{"formula": "tetragonal FeCaSrO4", "sg": "I4mm, #107", "xc": "r2SCAN+U", "reflectance (450 nm) [%]": 25, "reflectance (550 nm) [%]": 17, "reflectance (633 nm) [%]": 13, "reflectance (650 nm) [%]": 12}
{"formula": "monoclinic CoGe13Si17P", "sg": "Pm, #6", "xc": "DFT (r2SCAN)", "states at the Fermi level per eV per atom of its element (Co 3d)": 0.53, "states at the Fermi level per eV per atom of its element (Ge 4s)": 0.002, "states at the Fermi level per eV per atom of its element (Ge 4p)": 0.013, "states at the Fermi level per eV per atom of its element (Si 3p)": 0.016, "states at the Fermi level per eV per atom of its element (P 3p)": 0.25}
{"formula": "rhombohedral PaOSCl", "sg": "R3m, #160", "xc": "r2SCAN+rVV10", "formation energy [eV per atom]": -2.65}
{"formula": "tetragonal Ga4Ag8La", "sg": "I4/mmm, #139", "xc": "DFT (r2SCAN)", "field gradient Vzz (La) [×10²¹ V/m²]": -0.64, "field gradient's asymmetry (La)": 0.00, "quadrupole coupling size (La) [MHz]": 3.18, "highest NQR line (La) [MHz]": 0.681, "field gradient Vzz (Ga) [×10²¹ V/m²]": -3.12, "field gradient's asymmetry (Ga)": 0.07}
{"formula": "triclinic GeB2O5", "sg": "P1, #1", "xc": "hybrid DFT (HSE06)", "calculated band gap [eV]": 6.79}
{"formula": "Ti2TaPd3", "sg": "Cmmm", "xc": "DFT (r2SCAN)", "volume [Å³ per atom]": 15.6}
{"formula": "monoclinic Ga4Ir2Ca3", "sg": "C2/m, #12", "xc": "DFT (r2SCAN)", "absorption of a small sphere in water (400 to 700 nm) [μm²/μm³]": 20, "absorption of a small sphere in water (700 to 1350 nm) [μm²/μm³]": 7.1}
{"formula": "KMn(SO4)2", "sg": "C2/m", "xc": "r2SCAN+U", "quadrupole coupling size (Mn) [MHz]": 47.7, "highest NQR line (Mn) [MHz]": 14.3, "field gradient Vzz (S) [×10²¹ V/m²]": -3.43, "field gradient's asymmetry (S)": 0.50, "quadrupole coupling size (S) [MHz]": 5.76, "highest NQR line (S) [MHz]": 3.00}
{"formula": "tetragonal NiDySb2", "sg": "P4/nmm, #129", "xc": "DFT (r2SCAN)", "nearest neighbours (Ni–Sb) [Å]": 2.53, "nearest neighbours (Sb–Sb) [Å]": 3.06, "nearest neighbours (Dy–Ni) [Å]": 3.12}
{"formula": "tetragonal Fe2Zn2OTe3", "sg": "P-4m2, #115", "xc": "DFT (r2SCAN)", "electron mass (in the ab plane) [m_e]": 2.6, "electron mass (along c) [m_e]": 0.96}
{"formula": "FePt5", "sg": "P-62m", "xc": "DFT (r2SCAN)", "reflectance (450 nm) [%]": 61, "reflectance (550 nm) [%]": 66, "reflectance (633 nm) [%]": 69, "reflectance (650 nm) [%]": 70}
{"formula": "orthorhombic In3AgLa2", "sg": "Pmm2, #25", "xc": "DFT (r2SCAN)", "electrons per atom (filled shells, In 5s)": 1.1, "band centre from the Fermi level (filled shells, In 5s) [eV]": -5.77, "electrons per atom (filled shells, In 5p)": 2.2, "band centre from the Fermi level (filled shells, In 5p) [eV]": -2.07}
{"formula": "SrCa2WO6", "sg": "R-3", "xc": "r2SCAN shifted to the HSE06 gap", "refractive index at long wavelengths": 1.98, "electronic permittivity": 3.91, "refractive index at 589 nm": 2.03, "birefringence at long wavelengths": 0.019, "birefringence at 589 nm": 0.024, "Abbe number": 27}
{"formula": "KHgNbBr6", "sg": "P-31c", "xc": "r2SCAN+rVV10", "electrons per atom (filled shells, K 3p)": 6.0, "band centre from the valence band top (filled shells, K 3p) [eV]": -13.73, "electrons per atom (filled shells, Hg 5d)": 10, "band centre from the valence band top (filled shells, Hg 5d) [eV]": -5.09, "electrons per atom (filled shells, Nb 4d)": 3.6, "electrons per atom (filled shells, Br 4p)": 5.3}
{"formula": "TbPS", "sg": "Pnma", "xc": "DFT (r2SCAN)", "electrons per atom (filled shells, Tb 5d)": 2.0, "electrons per atom (filled shells, P 3p)": 3.5, "electrons per atom (filled shells, S 3p)": 4.7, "band centre from the valence band top (filled shells, S 3p) [eV]": -2.79}
{"formula": "tetragonal Fe3Mn", "sg": "I4/mmm, #139", "xc": "DFT (r2SCAN)", "interband ε2 (3 eV)": 15, "interband ε2 (5 eV)": 6.7}
{"formula": "Ca2AgAu4Sn3", "sg": "P-4m2", "xc": "DFT (r2SCAN)", "interband ε2 (0.5 eV)": 74, "interband ε2 (0.75 eV)": 36, "interband ε2 (1 eV)": 20, "interband ε2 (1.25 eV)": 16, "interband ε2 (1.5 eV)": 15, "interband ε2 (2 eV)": 15}
{"formula": "Sc4AuIn3", "sg": "P4/mmm", "xc": "DFT (r2SCAN)", "permittivity at 633 nm (ε1)": 2.1, "permittivity at 633 nm (ε2)": 16}
{"formula": "orthorhombic Ga3Zn2Sc2", "sg": "Cmcm, #63", "xc": "DFT (r2SCAN)", "formation energy [eV per atom]": -0.51}
{"formula": "trigonal NpNaCsBr6", "sg": "P-31c, #163", "xc": "r2SCAN+U", "site moments (Np) [μB]": 2.99}
{"formula": "monoclinic InKO", "sg": "C2/m, #12", "xc": "r2SCAN+rVV10", "distance to the next valence band [eV]": 1.09}
{"formula": "monoclinic In9Pd13", "sg": "C2/m, #12", "xc": "DFT (r2SCAN)", "states at the Fermi level per eV per atom of its element (Pd 4d)": 0.23, "states at the Fermi level per eV per atom of its element (In 5s)": 0.070, "states at the Fermi level per eV per atom of its element (In 5p)": 0.40}
{"formula": "tetragonal NbTl2Br4F2", "sg": "I4/mmm, #139", "xc": "r2SCAN+rVV10 shifted to the HSE06 gap", "calculated onset above band gap [eV]": 0.36, "onset of direct absorption at 10 per μm [eV]": 4.29, "direct absorption at 589 nm [per μm]": 0.00, "efficiency of an ideal solar cell 0.5 μm thick by direct absorption [%]": 5.1}
{"formula": "Sc2CoGa2", "sg": "C2/m", "xc": "DFT (r2SCAN)", "nearest neighbours (Co–Ga) [Å]": 2.34, "nearest neighbours (Sc–Co) [Å]": 2.73}
{"formula": "monoclinic La6P3TeS2", "sg": "C2/m, #12", "xc": "r2SCAN+rVV10", "volume [Å³ per atom]": 27.9}
{"formula": "monoclinic C2H4O6P2Sn2", "sg": "P21/c, #14", "experiment": "volume 12.44 Å³/atom (293 K, diffraction)", "xc": "r2SCAN+rVV10", "volume [Å³ per atom]": 12.2}
{"formula": "Cr2VMoO6", "sg": "R3", "xc": "r2SCAN+U", "field gradient Vzz (V) [×10²¹ V/m²]": 8.67, "field gradient's asymmetry (V)": 0.00, "quadrupole coupling size (V) [MHz]": 10.9, "highest NQR line (V) [MHz]": 2.34, "field gradient Vzz (Mo) [×10²¹ V/m²]": 0.23, "field gradient's asymmetry (Mo)": 0.00}
{"formula": "cubic CoLiC4O4", "sg": "P-43m, #215", "xc": "DFT (r2SCAN)", "mean Bader basin volume (Li) [Å³]": 3.2, "mean Bader basin volume (Co) [Å³]": 14.1, "mean Bader basin volume (C) [Å³]": 14.4, "mean Bader basin volume (O) [Å³]": 21.9}
{"formula": "orthorhombic V2CaBaO7", "sg": "Pnma, #62", "xc": "r2SCAN shifted to the HSE06 gap", "refractive index at long wavelengths": 1.93, "electronic permittivity": 3.73, "refractive index at 589 nm": 1.98, "birefringence at long wavelengths": 0.013, "birefringence at 589 nm": 0.013, "Abbe number": 29}
{"formula": "orthorhombic Sn2Ga2Ag7Mg", "sg": "Cmmm, #65", "xc": "DFT (r2SCAN)", "interband ε2 (0.5 eV)": 82, "interband ε2 (0.75 eV)": 51, "interband ε2 (1 eV)": 31, "interband ε2 (1.25 eV)": 27, "interband ε2 (1.5 eV)": 22, "interband ε2 (2 eV)": 16}
{"formula": "monoclinic C16H14Br2N2", "sg": "P21/c, #14", "xc": "r2SCAN+rVV10 shifted to the HSE06 gap", "onset of direct absorption at 1 per μm [eV]": 4.11, "calculated onset above band gap [eV]": 0.06, "onset of direct absorption at 10 per μm [eV]": 4.25, "direct absorption at 589 nm [per μm]": 0.00, "efficiency of an ideal solar cell 0.5 μm thick by direct absorption [%]": 0.0}
{"formula": "Ca2PtZn2", "sg": "C2/m", "xc": "DFT (r2SCAN)", "absorption of a small sphere in water (400 to 700 nm) [μm²/μm³]": 26, "absorption of a small sphere in water (700 to 1350 nm) [μm²/μm³]": 6.4}